DFT results

Calculations on Y3Cu2 in P4/mbm with r2SCAN meta-GGA yield a density of 5.56 g/cm³, an energy above competing phases of 69 meV/atom, a cohesive energy of 4.16 eV/atom and a states at Fermi level of 1.55 per eV per atom.
Calculations on tetragonal V2Ga5 in P4/mbm with revTPSS yield a formation energy of -0.3 eV per atom. Measurements on V2Ga5 (P4/mbm) find a formation enthalpy of -116 kJ/mol (powder, 298 K, direct synthesis calorimetry).
With r2SCAN meta-GGA, we obtain for trigonal CaBeO2(11-21) in P3121 a surface energy of 1.4 J/m².
Calculations on trigonal Ba4Ir2O9 in P-3m1 (double counting: fixed, bands: pbesol, kelvin: 600) with PBEsol+DMFT at 600 K with a fixed double counting, paramagnetic yield a paramagnet's gap by DMFT of 0.0 eV, a mass enhancement by DMFT of 2.09, an electronic heat capacity coefficient γ by DMFT, per formula unit of 114.1 mJ/(mol K²), a paramagnet's largest lasting local moment along one axis by DMFT of 1.02 μB and a largest instantaneous local moment along one axis by DMFT of 1.718 μB.
With HSE06 hybrid DFT, we obtain for tetragonal Tl2TeBr4 in I4/mmm a calculated least direct gap of 2.31 eV.
With r2SCAN meta-GGA, we obtain for diaspore (AlO(OH)) a volume of 7 Å³ per atom. In the lab, it shows a volume of 7.38 Å³/atom (diffraction).
Calculations on wolframite-type InTaO4 with r2SCAN meta-GGA yield a density of 8.23 g/cm³, an energy above competing phases of -58 meV/atom and a cohesive energy of 6.25 eV/atom.
Calculations on the (101) surface of HfNb2Mo in Immm with r2SCAN meta-GGA yield a surface energy of 2.4 J/m².
With r2SCAN meta-GGA, we obtain for LaCoNiAs2 in P4/nmm a shear modulus of 64 GPa and a Young's modulus of 166 GPa.
With r2SCAN meta-GGA, we obtain for monoclinic Sr2LuOsO6 in P21/c a formation energy of -2.8 eV per atom.
With r2SCAN meta-GGA, we obtain for the (20-21) surface of Co3Si in P63/mmc a work function of 4.6 eV.
Calculations on monoclinic MoBr2Cl2 in P2/c with r2SCAN+D4 yield a bulk modulus of 13 GPa.
Calculations on tetragonal AgCuZnGeTe4(100) in I-4 with r2SCAN meta-GGA yield a surface energy of 0.5 J/m².
Calculations on zircon-type PrCrO4 with HSE06 hybrid DFT yield a density of 4.88 g/cm³ and an energy above competing phases of -29 meV/atom.
With r2SCAN meta-GGA, we obtain for rhombohedral Sc3AlO6 in R-3 a bulk modulus of 194 GPa.
Calculations on D03 FeCo3 with r2SCAN meta-GGA yield a density of 8.64 g/cm³, an energy above competing phases of 29 meV/atom, a cohesive energy of 4.79 eV/atom and a states at Fermi level of 0.89 per eV per atom.